Calculated properties

## In₅PAsSb₃(010) (space group Imm2), 4.5 Å film
optPBE-vdW results
calculated minimum direct band gap: 0.728 eV

## MgHgS₂(010) (space group Pmc2₁), 14.0 Å film
HSE06 results
calculated minimum direct band gap: 2.446 eV

## InGa₃PAs₃ (space group R3m)
HSEsol+SOC results
calculated minimum direct band gap: 0.620 eV

## BaAg₂SiS₂Te₂ (space group C2)
HSE06 results
calculated minimum direct band gap: 1.716 eV

## ZnGePAs (space group Cc), (010) surface, 15.7 Å film
r2SCAN results
calculated minimum direct band gap: 1.278 eV

## HgAlSCl(11-20) (space group P3m1), 9.1 Å film
PBEsol results
calculated minimum direct band gap: 1.366 eV

## Li₂TiN₂(11-20) (space group P-3m1), 4.6 Å film
r2SCAN results
calculated minimum direct band gap: 1.113 eV

## GaAl₄N₅(110) (space group I4/m), 9.1 Å film
vdW-DF3-opt2 results
calculated minimum direct band gap: 2.220 eV

## SrGe2P2 (space group R-3m), sheet, 1 layer
rVV10 results
calculated minimum direct band gap: 0.995 eV

## CsRb₄F₅(010) (space group C2/m), 8.0 Å film
HSE06 results
calculated minimum direct band gap: 5.986 eV

## Rb₂CdO₂(001) (space group Pbcn), 9.4 Å film
PBEsol results
calculated minimum direct band gap: 1.333 eV

## Ba₂InO₃F(100) (space group P4/nmm), 4.2 Å film
r2SCAN results
calculated minimum direct band gap: 2.271 eV

## CaZnTeO₅(010) (space group C2/c), 9.2 Å film
HISS+SOC results
calculated minimum direct band gap: 4.239 eV

## YAgOSe(11-20) (space group R-3m), 7.9 Å film
HSE06 results
calculated minimum direct band gap: 2.068 eV

## LiSrBi(100) (space group P4/nmm), 12.0 Å film
PBEsol+D3 results
calculated minimum direct band gap: 0.276 eV

## YAuO(100) (space group P4/nmm), 5.7 Å film
HSE06 results
calculated minimum direct band gap: 0.885 eV

## SnGeS2Se2 (space group P21/m), sheet, 4 layers
HISS results
calculated minimum direct band gap: 1.338 eV
directionally averaged hole effective mass (harmonic mean): 0.431 m_e

## LaCuO₃(100) (space group Pbcm), 8.0 Å film
HSE06 results
calculated minimum direct band gap: 2.258 eV

## Al₂Se₅ (space group C2/m)
r2SCAN results
calculated minimum direct band gap: 1.800 eV

## Sr₂AuBi, slab model of the (110) surface, about 8 Å thick, with As for the outermost Bi
HSE12s+SOC results
calculated minimum direct band gap: 0.458 eV

## In₃Ga₂As₄Sb (space group Cm)
HSE06 results
calculated minimum direct band gap: 0.481 eV

## BaCaCdAs₂(110) (space group Cmc2₁), 8.6 Å film
HSE06 results
calculated minimum direct band gap: 1.348 eV

## SrAlSiH(11-20) (space group P3m1), 16.8 Å film
HSEsol results
calculated minimum direct band gap: 1.501 eV

## Sn₃Se₄(001) (space group C2/m), 12.4 Å film
HISS results
calculated minimum direct band gap: 0.481 eV

## BiGaO3 (space group Pnma), (001) surface, 10.8 Å film
PBEsol results
remark: doubtful: the cells may differ in a second way, such as a distortion that only some of them made, so their differences needn't come from the stated change
calculated minimum direct band gap: 2.431 eV

## InSiTe₃ (space group C2/m)
TM results
calculated minimum direct band gap: 0.806 eV

## YTlSeTe (space group P-6m2), (11-20) surface, 6.3 Å film
HSEsol results
calculated minimum direct band gap: 2.002 eV

## MgHgBeS₃(11-20) (space group P3m1), 3.9 Å film
HSE06@PBE results
calculated minimum direct band gap: 3.492 eV

## magnesium cyanamide(010) (space group Pnma), 4.9 Å film
HISS results
calculated minimum direct band gap: 4.860 eV

## thallium nitrite(10-10) (space group P3₁21), 15.9 Å film
PBEsol results
calculated minimum direct band gap: 1.370 eV

## Pb₄SnTe₅(100) (space group Immm), 6.8 Å film
HSE06 results
remark: doubtful: the gap is so narrow that the bands may be crossed or inverted
calculated minimum direct band gap: 0.082 eV
lab value: Pb0.8Sn0.2Te (alloy, Fm-3m): band gap 0.21 eV (300 K, p-type, electrolyte contact, near-surface region, capacitance-voltage extrapolation)

## Ga₂Al₃N₅(110) (space group I4/mmm), 8.2 Å film
BLYP results
calculated minimum direct band gap: 1.944 eV
lab value: Al0.6Ga0.4N (alloy, wurtzite, P63mc): band gap 4.72 eV (film, 295 K, optical transmission)